Calculated properties

1. Sr2Ca5Ir3N8 [P4mm]: r2SCAN meta-GGA largest atom-resolved magnetic moment 0.26 Bohr magnetons, μ0M 0.05 T, unsigned degree of spin polarisation at EF 35 %, lowest energy among non-FM spin configurations, referenced to FM -34 meV per magnetic atom
2. Lu2O2S [P6_3/mmc]: HSE06 hybrid DFT calculated VBM–CBM gap 4.04 eV; vs experiment: Lu2O2S (P-3m1): optical gap 4.48 eV (at an unstated temperature, by diffuse reflectance, on a powder)